Within DD-RSH-CAM, Ag<sub>2</sub>GeS<sub>3</sub> (space group Cmc2<sub>1</sub>) is found to have a theoretical lowest direct band-gap energy E<sub>dir</sub> of 2.177 eV. Measurements on it find a smallest direct gap of 2.13 eV (powder, UV-vis diffuse reflectance). AgSiSb (space group R3m) was studied in QSGW, where its theoretical lowest direct band-gap energy E<sub>dir</sub> equals 2.394 eV. nitrosyl fluoride (NOF) (space group P2<sub>1</sub>2<sub>1</sub>2<sub>1</sub>) (at 1.5 GPa) was studied in GW (G0W0 from LDA) (remark: doubtful: the cells may differ in a second way, such as a distortion that only some of them made, so their differences needn't come from the stated change), where its theoretical lowest direct band-gap energy E<sub>dir</sub> equals 5.025 eV. Within HSE06, Rb2SrCd2S4 (space group C2/m) (-2% biaxial strain in the (001) plane) is found to have a theoretical lowest direct band-gap energy E<sub>dir</sub> of 2.889 eV. Within HSE06, calcite-type zinc carbonate ((11-20) biaxial strain, ε = -3%) is found to have a theoretical lowest direct band-gap energy E<sub>dir</sub> of 6.848 eV. BaPbTe<sub>2</sub> (barium lead telluride) (space group R3m) was studied in HSE06, where its theoretical lowest direct band-gap energy E<sub>dir</sub> equals 1.938 eV and its directional harmonic mean hole mass ⟨1/m<sub>h</sub>*⟩⁻¹ equals 1.161 m_0. Within PBEsol, Ca2Sb2O7 (space group C2/m) is found to have a theoretical lowest direct band-gap energy E<sub>dir</sub> of 2.610 eV. TiV<sub>2</sub>O<sub>4</sub> (titanium vanadium oxide) (space group Imma) was studied in HSE06, where its theoretical lowest direct band-gap energy E<sub>dir</sub> equals 1.921 eV and its largest local magnetic moment (spin contribution) equals 2.314 μ_B. Within PBEsol+D3(BJ), gallium(II) sulfide (GaS) (space group Pnnm) (+2% [100] uniaxial strain) is found to have a theoretical lowest direct band-gap energy E<sub>dir</sub> of 1.834 eV. Experiment gives unstrained GaS (P63/mmc) a smallest direct gap of 2.83 eV (single crystal, 298 K, E0 reflection peak at zone centre, possibly excitonic, same for both polarizations). SiBr<sub>2</sub>Cl (space group C2/m) was studied in DD-r2SCANH, where its theoretical lowest direct band-gap energy E<sub>dir</sub> equals 7.332 eV. Within HLE16, Ga<sub>2</sub>Si<sub>2</sub>S<sub>3</sub>O<sub>3</sub> (space group P1) (fixed Al<sub>2</sub>Si<sub>2</sub>S<sub>3</sub>O<sub>3</sub> cell) is found to have a theoretical lowest direct band-gap energy E<sub>dir</sub> of 2.744 eV. Within GLLB-SC, Al<sub>2</sub>BAs<sub>3</sub> (space group P3m1) ((0001) biaxial strain, ε = +1%) is found to have a theoretical lowest direct band-gap energy E<sub>dir</sub> of 0.667 eV.